Simulation summary

Formula & Symmetry & System & Method & Remark & Result & experimental value \\
\hline
HfMoN$_{2}$ (hafnium molybdenum nitride) & P$\bar{6}$m2, #187 & - & DFT-PBEsol & - & lattice constant a 3.606 Å; cell length c 4.382 Å; ρ 10.18 g/cm³; mean nearest-neighbour distance 2.082 Å; smallest first-neighbour distance of hafnium 2.082 Å; maximum first-shell bond length around hafnium 2.191 Å & - \\
rutile nickel difluoride & P4$_{2}$/mnm, #136 & -1.6% biaxial strain in the (001) plane & DFT-r2SCAN & - & lattice constant a 4.570 Å; cell length c 3.106 Å; ρ 4.950 g/cm³; mean nearest-neighbour distance 1.964 Å; smallest first-neighbour distance of nickel 1.964 Å; maximum first-shell bond length around nickel 2.004 Å & unstrained NiF2 (P42/mnm): density = 4.7 g/cm³ (298 K); unstrained NiF2 (rutile, P42/mnm): a = 4.65, c = 3.083 Å \\
Ga6AsSb5 & P3m1 & - & DFT (LDA) & - & lattice constant a 4.239 Å; cell length c 20.72 Å; ρ 5.676 g/cm³; mean nearest-neighbour distance 2.573 Å & - \\
wurtzite magnesium telluride & P6$_{3}$mc, #186 & at 1 GPa & DFT-PBEsol & - & lattice constant a 4.519 Å; cell length c 7.343 Å; ρ 3.885 g/cm³; mean nearest-neighbour distance 2.761 Å; smallest first-neighbour distance of magnesium 2.761 Å; maximum first-shell bond length around magnesium 2.767 Å & MgTe (P63mc) at ambient pressure: a = 4.54, c = 7.395 Å; MgTe (wurtzite, P63mc) at ambient pressure: density = 3.85 g/cm³ \\
SnPtS$_{4}$ (tin platinum sulfide) & C2/m, #12 & - & PBE+D3(BJ) & - & lattice constant a 12.91 Å; b-axis lattice constant 3.607 Å; cell length c 12.45 Å; ρ 5.869 g/cm³; mean nearest-neighbour distance 2.446 Å; β (conventional cell) 120.4 degrees & - \\
intermetallic MnFePtNi$_{5}$ & Immm, #71 & +2% uniaxial strain along [001] & DFT-PBEsol & - & lattice constant a 5.030 Å; b-axis lattice constant 5.030 Å; cell length c 7.282 Å; ρ 10.80 g/cm³; mean nearest-neighbour distance 2.515 Å; smallest first-neighbour distance of nickel 2.515 Å & - \\
Pt$_{4}$SiGe$_{3}$ & Pm, #6 & +1% biaxial strain in the (100) plane & DFT-r2SCAN & - & lattice constant a 5.694 Å; b-axis lattice constant 3.708 Å; cell length c 6.162 Å; ρ 13.10 g/cm³; mean nearest-neighbour distance 2.462 Å; smallest first-neighbour distance of platinum 2.391 Å & - \\
Zn$_{4}$S$_{3}$Te & Cm, #8 & - & DFT-PBEsol & - & lattice constant a 14.51 Å; b-axis lattice constant 3.915 Å; cell length c 6.754 Å; ρ 4.747 g/cm³; mean nearest-neighbour distance 2.360 Å; β (conventional cell) 117.7 degrees & - \\
Li$_{2}$RhScO$_{4}$ (lithium rhodium scandium oxide) & P$\bar{3}$m1, #164 & at 7.5 GPa & DFT-PBEsol & - & lattice constant a 3.106 Å; cell length c 10.91 Å; ρ 4.113 g/cm³; mean nearest-neighbour distance 1.807 Å; smallest first-neighbour distance of oxygen 1.723 Å; maximum first-shell bond length around oxygen 1.727 Å & - \\
Mo3WS8 & Imm2 & +0.5% biaxial strain in the (010) plane & PBE+D3(BJ) & - & lattice constant a 3.166 Å; b-axis lattice constant 24.12 Å; cell length c 5.483 Å; ρ 5.775 g/cm³; mean nearest-neighbour distance 2.403 Å; smallest first-neighbour distance of molybdenum 2.402 Å & - \\
AlScTa$_{2}$O$_{8}$ (aluminum scandium tantalum oxide) & P2, #3 & +3% uniaxial strain along [001] & DFT-PBEsol & - & lattice constant a 4.595 Å; b-axis lattice constant 5.564 Å; cell length c 5.148 Å; ρ 7.089 g/cm³; mean nearest-neighbour distance 1.939 Å; smallest first-neighbour distance of scandium 2.050 Å & - \\
barium aluminum tantalate & P4/mmm, #123 & - & DFT-PBEsol & - & lattice constant a 3.992 Å; cell length c 7.973 Å; ρ 7.561 g/cm³; mean nearest-neighbour distance 2.127 Å & - \\
intermetallic Be$_{2}$Cr & P6$_{3}$/mmc, #194 & - & DFT-PBE & doubtful & lattice constant a 4.212 Å; cell length c 6.907 Å; ρ 4.383 g/cm³; mean nearest-neighbour distance 2.205 Å; smallest first-neighbour distance of chromium 2.461 Å; maximum first-shell bond length around chromium 2.598 Å & a = 4.24, c = 6.92 Å (MgZn2 type (C14)), density = 4.34 g/cm³ (X-ray density) \\
ZrPtS$_{2}$Se$_{2}$ & C2/m, #12 & - & PBE+D3(BJ) & - & lattice constant a 12.26 Å; b-axis lattice constant 3.681 Å; cell length c 5.945 Å; ρ 6.722 g/cm³; mean nearest-neighbour distance 2.493 Å; β (conventional cell) 110.6 degrees & - \\
Ti$_{3}$WSi$_{8}$ (titanium tungsten silicide) & Amm2, #38 & +2% uniaxial strain along [100] & DFT-PBE & - & lattice constant a 7.300 Å; b-axis lattice constant 3.503 Å; cell length c 13.51 Å; ρ 5.306 g/cm³; mean nearest-neighbour distance 2.515 Å; smallest first-neighbour distance of titanium 2.580 Å & - \\
InAlO$_{3}$ (indium aluminum oxide) & Pm$\bar{3}$m, #221 & at 3 GPa & DFT-PBE & - & lattice constant a 3.692 Å; ρ 6.261 g/cm³; mean nearest-neighbour distance 1.999 Å; smallest first-neighbour distance of indium 2.611 Å; maximum first-shell bond length around indium 2.611 Å; relative change in volume ΔV/V$_{0}$ -1.598 % & - \\
TiIrSi$_{2}$ (titanium iridium silicide) & P2$_{1}$/m, #11 & +0.75% uniaxial strain along [001] & DFT-PBEsol & - & lattice constant a 4.636 Å; b-axis lattice constant 3.979 Å; cell length c 6.151 Å; ρ 8.794 g/cm³; mean nearest-neighbour distance 2.427 Å; smallest first-neighbour distance of titanium 2.431 Å & - \\
Si$_{6}$C$_{5}$Ge & P3m1, #156 & at 3 GPa & rev-vdW-DF2 & - & lattice constant a 3.043 Å; cell length c 17.91 Å; ρ 3.481 g/cm³; mean nearest-neighbour distance 1.924 Å; smallest first-neighbour distance of carbon 1.868 Å; maximum first-shell bond length around carbon 1.901 Å & - \\
Ru$_{6}$Ge$_{2}$Si & P$\bar{6}$, #174 & -1% biaxial strain in the (0001) plane & DFT-PBEsol & - & lattice constant a 6.076 Å; cell length c 3.853 Å; ρ 10.51 g/cm³; mean nearest-neighbour distance 2.384 Å; smallest first-neighbour distance of ruthenium 2.292 Å; maximum first-shell bond length around ruthenium 2.983 Å & - \\
scandium aluminate & R3c, #161 & +0.8% biaxial strain in the (0001) plane & DFT (LDA) & - & lattice constant a 5.065 Å; cell length c 12.93 Å; ρ 4.159 g/cm³; mean nearest-neighbour distance 1.905 Å; smallest first-neighbour distance of oxygen 1.870 Å; maximum first-shell bond length around oxygen 2.180 Å & unstrained ScAlO3 (perovskite, Pnma): density = 4.28 g/cm³ \\
MgNi$_{2}$Mn$_{2}$O$_{8}$ (magnesium nickel manganese oxide) & Cmce, #64 & - & PBE+U & - & lattice constant a 6.013 Å; b-axis lattice constant 11.43 Å; cell length c 8.248 Å & - \\
Li$_{2}$AlGa$_{2}$As (lithium aluminum gallium arsenide) & P3m1, #156 & - & DFT-PBEsol & - & lattice constant a 4.282 Å; cell length c 6.768 Å; ρ 3.943 g/cm³; mean nearest-neighbour distance 2.647 Å; smallest first-neighbour distance of lithium 2.757 Å; maximum first-shell bond length around lithium 3.055 Å & - \\
TaOSe & Cmmm, #65 & - & DFT-r2SCAN & - & lattice constant a 6.728 Å; b-axis lattice constant 9.060 Å; cell length c 3.257 Å; ρ 9.231 g/cm³; mean nearest-neighbour distance 2.228 Å & - \\
D03 triiron aluminide & - & - & DFT-PBEsol & - & lattice constant a 5.662 Å; ρ 7.120 g/cm³; mean nearest-neighbour distance 2.452 Å; smallest first-neighbour distance of aluminum 2.452 Å; maximum first-shell bond length around aluminum 2.452 Å & a = 5.78 Å (face-centred cubic), density = 6.72 g/cm³ \\